## TlHgIBr2 (P21/m)
DFT-HSE06 results
computed band-gap energy: 2.92 eV

## CaZn2TeO6 (R3)
DFT-HSE06 results
computed band-gap energy: 3.94 eV

## PbSnTeO6 (P-31c)
DFT-HSE06 results
computed band-gap energy: 3.24 eV

## rubidium cadmium zinc sulfide Rb2CdZn2S4 (C2/m)
DFT-HSE06 results
computed band-gap energy: 3.01 eV

## ordered InTe0.5Se0.5 (P-6m2)
DFT-HSE06 results
computed band-gap energy: 0.70 eV

## lead gold chloride PbAu2Cl8 (I422)
DFT-HSE06 results
computed band-gap energy: 2.23 eV

## CaPb(BO3)2 (R-3)
DFT-r2SCAN results
computed band-gap energy: 2.58 eV

## Ba2MnV2O8(OH) (P21/m)
DFT-HSE06 results
computed band-gap energy: 2.40 eV

## Li3In(PO4)2 (C2/m)
DFT-HSE06 results
computed band-gap energy: 5.59 eV

## C10H10AgClN4O4S (P21212)
DFT-HSE06 results
computed band-gap energy: 3.99 eV

## lanthanum thulium sulfide LaTmS3 (Pnma)
DFT-HSE06 results
remark: 4f levels left out
computed band-gap energy: 1.60 eV
experimental value: band gap 1.6 eV (diffuse reflectance)

## intermetallic MgTiCoRh (F-43m)
DFT-r2SCAN results
computed band-gap energy: 0.00 eV

## Ag2Cl2F (Cc)
DFT-HSE06 results
computed band-gap energy: 0.00 eV

## C3H9N3O3 (P-1)
DFT-HSE06 results
computed band-gap energy: 5.63 eV

## LaAuTe2 (Pbcm)
r2SCAN+rVV10 results
computed band-gap energy: 0.94 eV

## cesium copper niobium sulfide Cs2CuNbS4 (Fddd)
DFT-HSE06 results
computed band-gap energy: 2.66 eV

## TiTcRhGe (F-43m)
DFT-HSE06 results
computed band-gap energy: 0.61 eV

## BiOF (Pnma)
r2SCAN+rVV10 results
computed band-gap energy: 3.85 eV
experimental value: BiOF (P4/nmm): band gap 3.4 eV

## potassium copper antimonide K5CuSb2 (R-3m)
DFT-HSE06 results
computed band-gap energy: 1.50 eV

## TlPbO2Br (P21/m)
DFT-HSE06 results
computed band-gap energy: 2.00 eV

## potassium sodium cerium chloride KNa2CeCl8 (P2/m)
DFT-HSE06 results
computed band-gap energy: 1.82 eV

## 1T-Gd2CBr2
DFT-HSE06 results
computed band-gap energy: 0.97 eV

## SrRh2Zn9 (I41/amd)
DFT-r2SCAN results
computed band-gap energy: 0.00 eV

## zirconium manganese antimonide Zr5MnSb2 (I4/mcm)
DFT-r2SCAN results
computed band-gap energy: 0.00 eV

## C10H18CaCl2F2N2O4 (P21)
r2SCAN+rVV10 results
computed band-gap energy: 5.16 eV

## C13H12HgN8 (P-1)
DFT-HSE06 results
computed band-gap energy: 2.79 eV

## NiScO(BO3) (Pmc21)
DFT-HSE06 results
computed band-gap energy: 4.63 eV

## sodium lanthanum chloride NaLaCl4 (C2/c)
DFT-HSE06 results
computed band-gap energy: 6.04 eV

## Cs3Ba2CeO6 (C2/m)
DFT-HSE06 results
computed band-gap energy: 0.27 eV

## intermetallic SrIrPd2Ga4 (R-3m)
DFT-r2SCAN results
computed band-gap energy: 0.00 eV

## FeSbO4 (I-4m2)
r2SCAN+U results
computed band-gap energy: 3.05 eV

## Ga(PHS3)(SH) (P1)
r2SCAN+rVV10 results
computed band-gap energy: 2.69 eV